Calculated properties

Q: What does DFT (r2SCAN) give for tetragonal Fe5Ru4Ge3 (space group I4/mmm)?
A: The largest atomic magnetic moment is 3.18 μB, the saturation magnetisation μ_0M_s is 1.13 T, the absolute spin polarisation at the Fermi level is 15 % and the magnetic energy difference ΔE = E_other − EFM (lowest-energy other order) is 75 meV per magnetic atom.

Q: What does r2SCAN+U give for tetragonal RbFeCrF6 (space group I-4m2)?
A: The largest atomic magnetic moment is 3.46 μB, the saturation magnetisation μ_0M_s is 0.63 T and the magnetic energy difference ΔE = E_other − EFM (lowest-energy other order) is 4 meV per magnetic atom.

Q: What does DFT (r2SCAN) give for Cu5Rh3O8 (space group R-3m) (remark: the magnetic order is undecided)?
A: The largest atomic magnetic moment is 0.83 μB, the saturation magnetisation μ_0M_s is 0.13 T, the absolute spin polarisation at the Fermi level is 69 % and the magnetic energy difference ΔE = E_other − EFM (lowest-energy other order) is -7 meV per magnetic atom.

Q: What does DFT (r2SCAN) give for trigonal CrRhTe2 (space group P-3m1)?
A: The largest atomic magnetic moment is 3.72 μB, the saturation magnetisation μ_0M_s is 0.00 T, the absolute spin polarisation at the Fermi level is 0.0 % and the magnetic energy difference ΔE = E_other − EFM (lowest-energy other order) is -16 meV per magnetic atom.

Q: What does DFT-PBE give for cubic Gd2PdAu (space group Fm-3m)?
A: The largest atomic magnetic moment is 6.99 μB, the saturation magnetisation μ_0M_s is 0.00 T, the absolute spin polarisation at the Fermi level is 0.0 % and the magnetic energy difference ΔE = E_other − EFM (lowest-energy other order) is -6 meV per magnetic atom.

Task: estimate the DFT-PBE result for 4H-SrMnO3 (space group P63/mmc).
Answer: largest atomic magnetic moment 2.23 μB, saturation magnetisation μ_0M_s 0.00 T and magnetic energy difference ΔE = E_other − EFM (lowest-energy other order) -159 meV per magnetic atom
Measurements on SrMnO3 (Pm-3m) find an ordered moment of 2.6 μB (for Mn, 77 K, neutron diffraction).

Task: estimate the r2SCAN+U result for tetragonal VF2 (space group I41/amd).
Answer: largest atomic magnetic moment 2.28 μB, saturation magnetisation μ_0M_s 0.00 T and magnetic energy difference ΔE = E_other − EFM (lowest-energy other order) -21 meV per magnetic atom

Task: estimate the r2SCAN+U+rVV10 result for orthorhombic TiIBr2 (space group Cmcm) (remark: the magnetic order is undecided).
Answer: largest atomic magnetic moment 0.93 μB, saturation magnetisation μ_0M_s 0.09 T and magnetic energy difference ΔE = E_other − EFM (lowest-energy other order) 0.0 meV per magnetic atom